Computed values

Formula, Symmetry, Case, Method, Remark, Volume [Å³/atom], measured
TaVS5, Pmm2, -, DFT (PBE), doubtful, 21, -
tetragonal GeBiGaSe4, "I-4m2, tetragonal", -, PET-MAD-S 1.6 (machine-learned potential), -, 25, -
orthorhombic HfWSi4, "F222, orthorhombic", -, DFT (PBE), -, 15, -
Ta2NbW2C5, C2/m, +0.75% uniaxial strain along [001], DFT (PBEsol), -, 11, -
orthorhombic TiAlNb5Ru7, "Amm2, orthorhombic", under uniaxial strain of +3% in the [010] direction, PET-OMAD-S (machine-learned potential), -, 15, -
hexagonal Ti3Hf, "P6_3/mmc, hexagonal", -, MACE-MPA-0 (machine-learned potential), -, 18, -
rhombohedral CdMn4S5, "R-3m, rhombohedral", "(0001) biaxial strain, ε = +0.75%", DFT (PBEsol), -, 16, -
tetragonal KAg2PS4, "I-42m, tetragonal", "(100) biaxial strain, ε = +3%", DFT (PBEsol), -, 22, unstrained KAg2PS4 (I-42m): volume 22.56 Å³/atom (diffraction)
1T-molybdenum disulfide, -, -, DFT (LDA), -, 16, MoS2 (R3m): volume 17.61 Å³/atom (diffraction)
MgHf2Ti, Pmm2, -, DFT (PBEsol), -, 20, -
YNbCoAu, Amm2, +0.75% uniaxial strain along [001], DFT (PBEsol), -, 18, -
rhombohedral Hf5AlSiC3, "R3m, rhombohedral", "(0001) biaxial strain, ε = +2%", DFT (PBEsol), -, 15, -
AlN, P-6m2, -, DFT (PBEsol), -, 9, AlN (P63mc): volume 10.43 Å³/atom (diffraction)
tetragonal Tl2SbBi, "P4/mmm, tetragonal", -, DFT (PBEsol), -, 29, -
orthorhombic La2LuAl3O9, "Cmmm, orthorhombic", -, DFT (PBE), -, 11, -
monoclinic InGaPAs, "Pm, monoclinic", "(100) biaxial strain, ε = +1.5%", DFT (PBEsol), -, 24, -
trigonal W2SSe3, "P3m1, trigonal", -, DFT (LDA), -, 19, -
tetragonal AuAg9InSn, "P4mm, tetragonal", under uniaxial strain of +2% in the [001] direction, DFT (PBEsol), -, 18, -
Zn3Cu2O4Cl2, I4/mmm, -, rev-vdW-DF2, -, 12, -
Ir (iridium), -, -, GFN1-xTB (tight binding), -, 15, volume 14.15 Å³/atom (diffraction)
tetragonal Rh2NiAgAl12, "I4/mmm, tetragonal", -, DFT (r2SCAN), -, 15, -
wurtzite AlSb, P63mc, -, BLYP, -, 32, AlSb (F-43m): volume 28.86 Å³/atom (diffraction)
WMoO6, P4/mmm, -, DFT (PBE), -, 14, -
BN, Fmm2, -2% uniaxial strain along [010], rev-vdW-DF2, -, 9, unstrained BN (F-43m): volume 5.91 Å³/atom (diffraction)